Computed values

[PBEsol] monoclinic Mg₄S₄SeTeZn₂ (Cm): bulk modulus = 57 GPa
[MACE-MPA-0 (machine-learned potential)] Ta2Mn7FeCd2 (Pm): bulk modulus = 173 GPa
[PBEsol] Cu3Au-type HfIr₃: bulk modulus = 306 GPa; vs expt.: bulk modulus = 297.9 GPa (sound velocity)
[PBEsol] rhombohedral Al₃HfZn₃ (R3̄m): bulk modulus = 89 GPa
[PBEsol] tetragonal K₂Na₂SeTe (P4mm): bulk modulus = 20 GPa
[PBEsol] hexagonal Co₃Cu₂Ni (P6̄m2): bulk modulus = 212 GPa
[PET-OMat-S (machine-learned potential)] orthorhombic S₃ScY (Cmcm): bulk modulus = 81 GPa
[Stillinger-Weber (force field)] Cd2Hg4SeS5 (P1): bulk modulus = 64 GPa